Calculated properties

PET-OMAD-S (machine-learned potential) gives Rb1 Rh1 Se2 (space group R3m) (remark: without LO-TO splitting) an ω$_{max}$(Γ) of 230 cm⁻¹.
PET-OMat-S (machine-learned potential) gives Ru2 V1 Zr1 (space group P4/mmm) a C$_{44}$ of 46.74 GPa, a Poisson's ratio (Voigt–Reuss–Hill average) of 0.368, a speed of sound (longitudinal, polycrystalline) of 5.455 km s⁻¹, a transverse elastic wave velocity in the polycrystal of 2.496 km s⁻¹ and a Debye temperature derived from elastic moduli of 335.4 K.
GGA-PBEsol gives ordered HfSb$_{0.25}$As$_{0.75}$Bi (space group I4mm) an average volume per atom of 23.8 A^3/atom.
MACE-MPA-0 (machine-learned potential) gives Sr4ZnO5 (space group I4/mmm) an isotropic shear modulus μ (Hill approximation) of 54.11 GPa, a Hill-averaged Young's modulus of 133.2 GPa, a C$_{11}$ of 143.9 GPa, a C$_{12}$ of 45.75 GPa, a C$_{13}$ of 49.56 GPa and a C$_{33}$ of 165.6 GPa.
HSE12s predicts that F6 Ga1 V1 (space group R$\bar{3}$) ((0001) biaxial strain, ε = +1.5%) has a net magnetic moment μ of 0.25 μB per atom.
GGA-PBEsol gives ordered AlP$_{0.75}$Sb$_{0.25}$ (space group R3m) (+2.4% strain applied along the [0001] axis) an average volume per atom of 22.7 A^3/atom.
DD-r2SCANH gives ZnHfN2 (space group P3m1) (+4.5% uniaxial strain along [0001]) a theoretical lowest direct band-gap energy E$_{dir}$ of 3.404 eV.
r²SCAN predicts that F6 K1 Na1 Ti1 (space group P312) ((10$\bar{1}$0) biaxial strain, ε = +2%) has an average volume per atom of 16.8 A^3/atom.
r²SCAN gives Hf5 O6 Zr1 (space group P$\bar{6}$) (sheared by +3% between the [1$\bar{1}$00] and [0001] axes) (remark: without LO-TO splitting) an ω$_{max}$(Γ) of 555 cm⁻¹.
optB88-vdW predicts that Hf2 In3 La1 (space group P4/mmm) has a density of states within about 0.2 eV of the Fermi energy of 0.764 states/eV per atom.
r²SCAN predicts that Zr4CN2O (space group P2/m) (remark: doubtful: two programs disagree under PBEsol) has a formation energy of -1.96 eV/atom.
optB88-vdW gives As2 Ga3 Hg3 Sb1 Te3 (space group Cm) a density of states within about 0.4 eV of the Fermi energy of 0.088 states/eV per atom.
TASK predicts that Be1 Ca1 Si1 (space group F$\bar{4}$3m) has a theoretical lowest direct band-gap energy E$_{dir}$ of 2.041 eV.
AM05 predicts that MgGeO$_3$ ilmenite has a theoretical energy gap of 3.51 eV. In the lab, MgGeO3 (Pbca) shows an optical gap of 5.68 eV (polycrystal, 295 K, diffuse reflectance).
PET-OMat-S (machine-learned potential) gives rhombohedral Al$_4$C$_3$ (-1% strain applied along the [1$\bar{1}$00] axis) an E(ε) − E(0) of 1.010 meV/atom and a uniaxial stress (+ tensile, − compressive) of -2.753 GPa.
HSE predicts that Au4 Si1 (space group I$\bar{4}$2m) has a density of states within about 0.2 eV of the Fermi energy of 0.085 states/eV per atom.
HSE predicts that Au1 Mg2 Rh1 (space group Fm$\bar{3}$m) (using the Mg$_2$AuAg cell parameters) has a density of states within about 0.2 eV of the Fermi energy of 0.434 states/eV per atom and an average electron speed at the Fermi level of 6.925 10⁵ m/s.
LDA gives C1 Hf3 N1 (space group R3m) an average volume per atom of 13.8 A^3/atom.
GGA-PBEsol gives Li1 Ru2 Si1 (space group Fm$\bar{3}$m) (remark: without LO-TO splitting) an ω$_{max}$(Γ) of 525 cm⁻¹.
r2SCAN+D3(BJ) gives Bi1 Cl1 S1 (space group P3m1) an average volume per atom of 28.1 A^3/atom. In experiments on Bi1 Cl1 S1 (Pnma), the volume is 25.33 Å³/atom (diffraction).
rVV10 predicts that CaYSe2 (space group R-3m) has a density of states within about 0.2 eV of the Fermi energy of 0.392 states/eV per atom and an average electron speed at the Fermi level of 5.930 10⁵ m/s.
r²SCAN gives ordered In$_{0.6}$Al$_{0.4}$As$_{0.6}$P$_{0.4}$ (space group Cm) an average electron effective mass of 0.10 m0.
GGA-PBEsol predicts that Ba2 Br1 Ga1 O3 (space group P4/nmm) has a hole effective mass m$_h$* harmonically averaged over directions of 1.820 m0, an isotropic shear modulus μ (Hill approximation) of 29.20 GPa, a Hill-averaged Young's modulus of 71.19 GPa, a C$_{11}$ of 110.9 GPa and a C$_{12}$ of 68.58 GPa.
GGA-PBEsol predicts that Ba2SnTe3 (space group P-3m1) has a Debye temperature derived from elastic moduli of 180.3 K.
rev-vdW-DF2 predicts that Pd1 V1 (space group Pmma) (+1.5% strain applied along the [100] axis) has a density of states within about 0.2 eV of the Fermi energy of 1.287 states/eV per atom, an average electron speed at the Fermi level of 2.698 10⁵ m/s, an E(ε) − E(0) of 2.936 meV/atom and a uniaxial stress (+ tensile, − compressive) of 3.827 GPa.
PET-MAD-S 1.6 (machine-learned potential) gives Ag1 In2 P1 Se2 (space group I$\bar{4}$m2) (+1% (001) biaxial strain, out-of-plane dimension fixed) an E(ε) − E(0) of 1.842 meV/atom and a direction-averaged in-plane stress σ$_{ip}$ (positive for tension) of 1.063 GPa.
EAM (force field) gives Co5 Fe1 (space group P$\bar{6}$2m) a max. Γ phonon freq. (computed cell) of 315.1 cm⁻¹ and a ΔH$_{mix}$ from the P63/mmc end members Co and Fe of -8.629 meV/atom.
WC gives Mg1 Rh4 Sc1 (space group F$\bar{4}$3m) (using the MgLaRh$_4$ cell parameters) a density of states within about 0.2 eV of the Fermi energy of 0.886 states/eV per atom.
PET-MAD-S 1.6+D3(BJ) (machine-learned potential) predicts that B2ClBr5 (space group Pm) has an average volume per atom of 29.3 A^3/atom.
GGA-PBEsol predicts that Hf3Zr (space group Pm-3m) (remark: without LO-TO splitting) has an ω$_{max}$(Γ) of 153 cm⁻¹.
r²SCAN predicts that As1 In3 S3 (space group Cm) (remark: without LO-TO splitting) has an ω$_{max}$(Γ) of 344 cm⁻¹.
PET-OMAD-S (machine-learned potential) gives Cd1 Ga4 Sb4 Te1 (space group R3m) an isotropic shear modulus μ (Hill approximation) of 23.29 GPa, a Hill-averaged Young's modulus of 59.77 GPa, a C$_{11}$ of 80.71 GPa, a C$_{12}$ of 29.61 GPa, a C$_{13}$ of 25.68 GPa and a C$_{33}$ of 90.00 GPa.